Within DFT-HSE06, CdZnO2 in P3m1 (+2.25% biaxial strain in the (0001) plane) is found to have a theoretical smallest direct gap of 1.484 eV.
Within DFT-r2SCAN, AlCuPt in P3m1, trigonal (at 9 GPa) is found to have a lattice constant a of 2.767 Å, a lattice constant c of 6.026 Å, a density of 11.87 g/cm³, a mean distance to the nearest neighbour of 2.509 Å and a mean distance from the Pt site to its 12 nearest neighbours of 2.687 Å.
Within DFT-PBE, FeNiLuO4 in R3m, rhombohedral (under biaxial strain of +1.2% in the (0001) plane) is found to have a largest spin moment on one atom of 2.854 μB, an energy relative to the unstrained cell of 2.170 meV/atom and a mean in-plane stress, positive in tension of 2.270 GPa.
Ba4Zn2AsPBi2 in Cm (+1.5% biaxial strain in the (001) plane) was studied in DFT-PBE, where its volume equals 34.9 Å³ per atom.
NiRu2Co in P-6m2, hexagonal was studied in PET-OMat-S (machine-learned potential), where its elastic constant C44 equals 100.7 GPa, its Poisson's ratio (Hill average) equals 0.289, its longitudinal speed of sound in a polycrystal equals 5.993 km/s, its transverse speed of sound in a polycrystal equals 3.262 km/s and its elastic Debye temperature equals 468.4 K.
MnBaSb2 in I4/mmm, tetragonal was studied in DFT-PBEsol, where its largest spin moment on one atom equals 3.615 μB. In experiments on it, the ordered moment is 3.95 μB (for Mn, at 4 K, by neutron diffraction, on a single crystal).
InAl3N4 in P-43m, cubic (at 4.5 GPa) was studied in GW (G0W0@PBE), where its theoretical band gap equals 3.85 eV.
indium bismuthide in P4/nmm, tetragonal (under biaxial strain of +1% in the (001) plane) was studied in DFT (LDA), where its theoretical band gap equals 0.00 eV.
Within HSE06@PBE, ZnBaSe2 in P3m1, trigonal (at 1 GPa) is found to have a theoretical smallest direct gap of 1.829 eV.
Within DFT-r2SCAN, cubic boron arsenide is found to have a theoretical smallest direct gap of 3.449 eV. When BAs (F-43m) is measured, the smallest direct gap is 4.12 eV (zinc blende, 300 K, spectroscopic ellipsometry).
Within DFT-PBE, InAlY2N4 in R3m, rhombohedral (remark: doubtful: it includes the strain energy of another functional's geometry) is found to have a formation energy of -1.15 eV per atom.
FeCrO3 in R-3, rhombohedral (+2.4% [0001] uniaxial strain) was studied in WC, where its net magnetic moment equals 0.40 μB per atom.
Bi3SbS6 in R3m, rhombohedral was studied in DFT (LDA), where its theoretical smallest direct gap equals 0.319 eV.
Within PET-OMAD-S+D3(BJ) (machine-learned potential), GaInAs2 in R3m, rhombohedral (under biaxial strain of -4.5% in the (0001) plane) is found to have a volume of 23.2 Å³ per atom.
TaMoC2 in R-3m was studied in DFT-PBEsol, where its lattice constant a equals 3.107 Å, its lattice constant c equals 15.14 Å, its density equals 11.84 g/cm³, its mean distance to the nearest neighbour equals 2.192 Å, its shortest distance from Ta to its first shell of neighbours equals 2.196 Å and its longest distance from Ta to its first shell of neighbours equals 2.196 Å.
titanium orthosilicate in P-421m, tetragonal was studied in GW (G0W0@PBEsol), where its theoretical band gap equals 3.42 eV.
Within DFT-PBE, Sn8AuSb in C222, orthorhombic (under biaxial strain of -1.5% in the (001) plane) is found to have a volume of 28.0 Å³ per atom.
Within PET-OMAD-S (machine-learned potential), YGaN2 in P3m1 is found to have a bulk modulus of 131 GPa.
Within LAK, MoW3S5Se3 in Pm, monoclinic (remark: doubtful: it includes the strain energy of another functional's geometry) is found to have a formation energy of -0.72 eV per atom.
In4SbAs3 in P3m1 (-0.8% biaxial strain in the (0001) plane) was studied in DFT-PBE, where its energy relative to the unstrained cell equals 1.201 meV/atom and its mean in-plane stress, positive in tension equals -0.783 GPa.
Within DFT-PBEsol, cesium strontium bromide in Pnma, orthorhombic (-2.25% strain along the [010] axis, no transverse cell relaxation) is found to have a mean distance to the nearest neighbour of 3.089 Å, a shortest distance from Br to its first shell of neighbours of 2.952 Å and a longest distance from Br to its first shell of neighbours of 3.009 Å.
Within DFT-PBEsol, cubic perovskite KMnF3 in Pm-3m (spins alternating (001) planes) is found to have a largest spin moment on one atom of 4.113 μB and an energy relative to the ferromagnetic start of -31.45 meV per Mn atom. In the lab, KMnF3 (perovskite, Pm-3m) shows an ordered moment of 5.1 μB (for Mn, neutron diffraction).
Si3C2Sn in P3m1 (-1.2% biaxial strain in the (0001) plane) was studied in PET-OMat-S (machine-learned potential), where its volume equals 15.6 Å³ per atom.
gold(I) bromide in I41/amd, tetragonal was studied in DFT-PBE, where its lattice constant a equals 7.471 Å, its lattice constant c equals 9.353 Å, its density equals 7.046 g/cm³, its mean distance to the nearest neighbour equals 2.458 Å, its shortest distance from Br to its first shell of neighbours equals 2.458 Å and its longest distance from Br to its first shell of neighbours equals 2.458 Å. In experiments on it, a = 6.94, c = 9.252 Å (diffraction). In experiments on AuBr (phase not stated), the density is 7.9 g/cm³.
W2ZrTa in P2/m, monoclinic (fixed TaNbW2 cell) was studied in r²SCAN+SOC, where its density of states within about 0.2 eV of the Fermi level equals 0.991 states/eV per atom and its mean Fermi velocity equals 4.454 10⁵ m/s.
Within GFN1-xTB (tight binding), ZrGeSi4N8 in Pm, monoclinic (-3.6% (001) biaxial strain, out-of-plane dimension fixed) (remark: doubtful) is found to have a hole mass (harmonic mean over directions) of 2.263 m_e.
Within DFT-r2SCAN, TiNiSi4 in Amm2 (at 7.5 GPa) is found to have a volume of 12.5 Å³ per atom.
Within EAM (force field), TiAl2 in Cmmm is found to have a bulk modulus of 53 GPa.
Cu2Sc in I4/mmm, tetragonal (under biaxial strain of +0.8% in the (001) plane) was studied in DFT-PBE (remark: without LO-TO splitting), where its highest zone-center phonon frequency equals 252 cm⁻¹.
CsLiClBr in R3m (at 1.5 GPa) was studied in DFT-PBE (remark: doubtful), where its hole mass (harmonic mean over directions) equals 1.305 m_e.
Within DFT-r2SCAN, ZrSiC2 in P63mc, hexagonal is found to have a hole mass (harmonic mean over directions) of 0.268 m_e.
BaMnWSiO6 in F-43m was studied in CHGNet 0.3.0 (machine-learned potential), where its volume equals 13.5 Å³ per atom.